First-principles data

With HSE06+D3(BJ), we obtain for Cl substituting for Se (site 3 of 4) in TaMo3Se8 (Pmm2) (1 in 16) a density of electronic states g(E) within roughly 0.4 eV on either side of the Fermi level of 0.187 states/eV per atom.
With HSE, we obtain for a neutral Au monovacancy in La2Rh2Au (P4/mbm) (30-atom cell) a density of electronic states g(E) within roughly 0.4 eV on either side of the Fermi level of 0.459 states/eV per atom.
Calculations on I substituting for Te (site 1 of 4) in Hf3S2Te4 (P3m1) (1 in 16) with r2SCAN+D3(BJ) yield a density of electronic states g(E) within roughly 0.4 eV on either side of the Fermi level of 0.251 states/eV per atom.
With HSE, we obtain for Sb-site Ge in ordered AlAs0.5Sb0.5 (C2/m) (1 in 18) a density of electronic states g(E) within roughly 0.4 eV on either side of the Fermi level of 0.309 states/eV per atom.
Calculations on BaCuZn2 (R-3m) with HSE yield a density of electronic states g(E) within roughly 0.4 eV on either side of the Fermi level of 0.529 states/eV per atom.
With HSEsol, we obtain for S-site B (6-fold site) in Nb3S4 (P63/m) (1 in 16) a density of electronic states g(E) within roughly 0.4 eV on either side of the Fermi level of 0.303 states/eV per atom.
Calculations on Sr3Pd2Cd2 (Immm) with r²SCAN yield a density of electronic states g(E) within roughly 0.4 eV on either side of the Fermi level of 0.471 states/eV per atom.
Calculations on ordered Ti2Ge0.5Si0.5 (P4/mcc) with WC yield a density of electronic states g(E) within roughly 0.4 eV on either side of the Fermi level of 0.688 states/eV per atom.
Calculations on neutral antisite Ga on the Al sublattice (next to 1 As and 5 P) in GaAl6P3As4 (P-1) (28-atom cell) with GGA-PBEsol yield a density of electronic states g(E) within roughly 0.4 eV on either side of the Fermi level of 0.376 states/eV per atom.
Calculations on a neutral Cu vacancy in ScCuIn (P63/mmc) (36-atom cell) with r2SCAN+SOC yield a density of electronic states g(E) within roughly 0.4 eV on either side of the Fermi level of 0.651 states/eV per atom.
With MGGAC, we obtain for W-site Zr (site 1 of 3) in Nb2W5C2N5 (P-6m2) (20% Zr) a density of electronic states g(E) within roughly 0.4 eV on either side of the Fermi level of 0.278 states/eV per atom.
With GGA-PBEsol, we obtain for Pd2NiZn (Fm-3m) (remark: doubtful: the average over energy may be far from the value at the Fermi level itself, and can even change the other way) a density of electronic states g(E) within roughly 0.4 eV on either side of the Fermi level of 1.249 states/eV per atom and a spin polarization around the Fermi energy of -44.86 %.
Calculations on Mn substituting for Ru in RuAgO4 (C2/c) (1 in 4) with r2SCAN+rVV10 yield a density of electronic states g(E) within roughly 0.4 eV on either side of the Fermi level of 0.407 states/eV per atom.
With HSE, we obtain for Br-site I (site 1 of 2) in Sc4BBr3Cl2 (P-1) (1 in 9) a density of electronic states g(E) within roughly 0.4 eV on either side of the Fermi level of 0.300 states/eV per atom.
With OFR2, we obtain for Hf-site Sn (site 1 of 2) in Hf2CSe (R3m) (1 in 14) a density of electronic states g(E) within roughly 0.4 eV on either side of the Fermi level of 0.222 states/eV per atom.
With vdW-DF-cx, we obtain for a neutral native Ru interstitial in La8RuIrPt2 (P2/m) (24-atom cell) a density of electronic states g(E) within roughly 0.4 eV on either side of the Fermi level of 0.880 states/eV per atom.
With r2SCAN+rVV10, we obtain for Pd-site Li in Y2Pd2In (P4/mbm) (1 in 12) a density of electronic states g(E) within roughly 0.4 eV on either side of the Fermi level of 0.555 states/eV per atom.
Calculations on AgInSe2 (silver indium selenide) (R-3m) with GGA-PBEsol yield a density of electronic states g(E) within roughly 0.4 eV on either side of the Fermi level of 0.365 states/eV per atom.
Calculations on Co substituting for Ga in rock-salt GaTe (Fm-3m) (1 in 16) with HSE yield a density of electronic states g(E) within roughly 0.4 eV on either side of the Fermi level of 0.332 states/eV per atom.
With GGA-PBEsol, we obtain for V5B2C (I4/mcm) a density of electronic states g(E) within roughly 0.4 eV on either side of the Fermi level of 0.496 states/eV per atom, a modulus of rigidity (Hill average) of 207.3 GPa, a Hill-averaged Young's modulus of 498.3 GPa, a c11 of 603.4 GPa, a c12 of 95.56 GPa and a c13 of 159.8 GPa.
With r²SCAN, we obtain for Zr-site vanadium in ZrRh3Zn2 (P-3m1) (1 in 6) a density of electronic states g(E) within roughly 0.4 eV on either side of the Fermi level of 0.370 states/eV per atom.
With SCAN, we obtain for BaLa3In2 (Pmc21) a density of electronic states g(E) within roughly 0.4 eV on either side of the Fermi level of 0.971 states/eV per atom.
Calculations on Pd5AgSn3 (P63/mcm) with GGA-PBEsol yield a density of electronic states g(E) within roughly 0.4 eV on either side of the Fermi level of 0.346 states/eV per atom.
Calculations on a neutral Pd monovacancy in TiPt9Pd2 (P4/mmm) (24-atom cell) with GGA-PBEsol yield a density of electronic states g(E) within roughly 0.4 eV on either side of the Fermi level of 1.044 states/eV per atom.
With MS-B86bl, we obtain for a neutral Zr monovacancy (12-fold site) in Zr3Co4Ge2Si2 (Immm) (33-atom cell) a density of electronic states g(E) within roughly 0.4 eV on either side of the Fermi level of 0.718 states/eV per atom.
With HSE, we obtain for Ru substituting for Ta (10-fold site) in Ta2Si (Pnma) (1 in 16) a density of electronic states g(E) within roughly 0.4 eV on either side of the Fermi level of 0.385 states/eV per atom.
Calculations on Sr-site Na in Sr2Al3Sn (R-3m) (1 in 8) with optB88-vdW yield a density of electronic states g(E) within roughly 0.4 eV on either side of the Fermi level of 0.427 states/eV per atom.
Calculations on Zr4In2N (I41/amd) with TM yield a density of electronic states g(E) within roughly 0.4 eV on either side of the Fermi level of 0.622 states/eV per atom.
Calculations on PdSe2 (palladium diselenide) (Pa-3) with HISS yield a density of electronic states g(E) within roughly 0.4 eV on either side of the Fermi level of 0.438 states/eV per atom.
With optPBE-vdW, we obtain for Al-site Sn in Rh4Al (I4/m) (25% Sn) a density of electronic states g(E) within roughly 0.4 eV on either side of the Fermi level of 1.010 states/eV per atom.
In experiments on Sr2LaMn2O7 (bilayer Ruddlesden-Popper, tetragonal, type-A AFM, I4/mmm), the ordered moment is 2.63 μB (for Mn, 20 K, single crystal neutron diffraction). With r²SCAN, we obtain for Sr2LaMn2O7 (I4mm) a density of electronic states g(E) within roughly 0.4 eV on either side of the Fermi level of 0.092 states/eV per atom, a spin polarization around the Fermi energy of 99.76 % and a max. atomic spin moment m_s of 3.103 Bohr magnetons.
With LDA, we obtain for FeCo6P4 (P-6m2) (remark: not the ground state) a density of electronic states g(E) within roughly 0.4 eV on either side of the Fermi level of 0.881 states/eV per atom, a spin polarization around the Fermi energy of -40.37 % and a max. atomic spin moment m_s of 2.637 Bohr magnetons.